Formula & Symmetry & System & Method & Remark & Computed band gap Eg [eV] & lab value \\
\hline
tetragonal As1 Fe1 Na1 & P4/nmm & (100)-oriented surface, 9.7 Å thin film & DFT (LDA) & doubtful & 0.00 & - \\
3R-MoSSe & R3m & - & HSEsol & - & 1.14 & MoSSe (Janus 1H monolayer, P3m1): optical gap = 1.75 eV (monolayer, 77 K, photoluminescence) \\